According to PBE, ordered W0.5Mo0.5S2 (P-6m2) has a calculated band gap of 0.80 eV. Measurements on W0.5Mo0.5S2 (alloy, P63/mmc) find a band gap of 1.4 eV (photoluminescence at ambient conditions).

At the HSE06 level, ordered Ge0.5Si0.5N (P3m1) shows a calculated band gap of 2.11 eV.

According to r2SCAN, calcite-type zinc(II) carbonate (20 GPa) has a calculated band gap of 4.44 eV.

According to PBE, ordered PbSe0.5Te0.5 (R-3m) (at the lattice parameters of Sn2SeTe) has a calculated band gap of 0.44 eV. Experiment gives unstrained PbSe0.5Te0.5 (alloy, Fm-3m) a band gap of 0.3 eV (300 K, optical gap).

At the r2SCAN level, Al2AuInP4 (Pmm2) (uniaxial strain ε = -2.4% along [010]) shows a calculated band gap of 0.00 eV.

At the HSE06@PBE level, AlGaO3 (R32) shows a calculated band gap of 5.47 eV. In experiments on AlGaO3 (alloy, R-3c), the band gap is 6.45 eV (film, XPS energy-loss onset).

According to HSE06@PBE, SiGe3O8 (Immm) has a calculated band gap of 3.93 eV.

According to GW (G0W0 from PBE), strontium titanium oxide (SrTiO3) (R3m) has a calculated band gap of 3.46 eV. Experiment gives SrTiO3 (Pm-3m) a band gap of 3.2 eV (powder, photoelectrochemical photocurrent spectrum).

According to LAK, scandium orthoaluminate (ScAlO3) (R32) (+0.75% biaxial strain parallel to (10-10)) has a calculated band gap of 5.13 eV.

According to PBEsol, FeW (Cmmm) (-2.4% biaxial strain parallel to (001)) has a calculated band gap of 0.00 eV.

At the PBEsol level, ordered PdGe0.5Si0.5 (P2_1) shows a calculated band gap of 0.00 eV.

At the PW91 level, Br2HKMg (Pmmm) shows a calculated band gap of 4.15 eV.

At the LDA level, ordered ScIn0.5Al0.5O3 (R3) shows a calculated band gap of 3.31 eV.

According to GW (G0W0 from LDA), aluminium nitride (AlN) (uniaxial strain ε = +2% along [0001]) has a calculated band gap of 5.67 eV. Measurements on unstrained AlN (wurtzite, P63mc) find a band gap of 6.2 eV (300 K, direct).

At the PBEsol0 level, germanium carbide (GeC) (P6_3/mmc) shows a calculated band gap of 2.07 eV.

According to PBE, zinc-blende ZnS (F-43m) (uniaxial strain ε = -0.5% along [110]) has a calculated band gap of 2.01 eV. As measured, unstrained ZnS (zincblende, F-43m) has a band gap of 3.7 eV (300 K).

At the PBEsol level, AsGaInN (R3m) (+2.25% shear, axes [0001] and [1-100]) shows a calculated band gap of 0.00 eV.

According to GW (G0W0 from PBE), stishovite (silicon dioxide) (3 GPa) has a calculated band gap of 7.96 eV. In experiments on SiO2 (P42/mnm) at ambient pressure, the optical gap is 8.75 eV (single crystal, 290 K, optical absorption threshold).

According to LDA, a sheet of antimony tritelluride (Sb2Te3) has a calculated band gap of 0.73 eV.

According to HSE06, CoLu2O6Zr (Fm-3m) has a calculated band gap of 0.00 eV.

According to HSE03, HfGeO4 (P4/nbm) has a calculated band gap of 5.44 eV.

According to HSE06@PBE, Sn2SiGeO8 (Immm) (-2.25% biaxial strain in the (001) plane, other dimensions held) has a calculated band gap of 4.01 eV.

According to PBEsol, ordered CuSe0.25Te0.75 (P-6m2) has a calculated band gap of 0.00 eV.

At the HSE06 level, cubic PbTiO3 (Pm-3m) (started as Pm-3m) shows a calculated band gap of 2.70 eV.